{"formula": "BiCuTeSe", "sg": "P6_3mc", "xc": "r2SCAN+rVV10", "volume [Å³ per atom]": 26.3}
{"formula": "BiZnO2Cl", "sg": "Pmmn", "xc": "HSE06", "calculated band gap [eV]": 2.81}
{"formula": "SmNiBi2", "sg": "P2_1/m", "xc": "r²SCAN", "volume [Å³ per atom]": 24.8}
{"formula": "Mg4Ti3C2", "sg": "R-3m", "xc": "r²SCAN", "formation energy [eV per atom]": -0.50}
{"formula": "H|Ge1Si1|Cl at +0.2% strain with 15×10¹² holes per cm²", "xc": "r²SCAN", "Stark shift of the gap [meV]": 8}
{"formula": "Si–30% Ge alloy with boron doping of 10^19.87 cm⁻³, grown at 900 °C under a hydrogen partial pressure of 10^0 bar and post-annealed at 625 °C", "xc": "VASP (PBEsol with hybrid band edges)", "log10 of the holes per cm³": 19.87, "log10 of the compensating charge per cm³": 12.02, "supersaturation [eV]": 0.250}
{"formula": "Na3MgSbSe", "sg": "P4/nmm", "xc": "r2SCAN+rVV10", "density [g/cm³]": 3.02, "cohesive energy [eV/atom]": 2.72}
{"formula": "β-LiRhO2", "xc": "HSE06", "calculated least direct gap [eV]": 3.37}
{"formula": "tin in silicon (001) strained by +3% and exposed to chlorine at Δμ = −0.1 eV", "xc": "Our DFT code (LDA)", "surface energy [J/m²]": 0.421, "clearing potential [eV]": -1.04, "distance to a phase boundary [eV]": 0.93, "segregation energy [eV]": -0.112}
{"formula": "Ce2In", "sg": "P6_3/mmc", "xc": "r2SCAN+rVV10", "largest atomic moment [μB]": 1.38}
{"formula": "ZnS", "sg": "C2/m", "xc": "r²SCAN", "formation energy [eV per atom]": -0.94, "observed": "ZnS (sphalerite, F-43m): formation enthalpy = -206 kJ/mol (298 K)"}
{"formula": "Cs3MgH5", "sg": "I4/mcm", "xc": "r²SCAN", "volume [Å³ per atom]": 24.6, "observed": "volume = 24.90 Å³/atom (diffraction)"}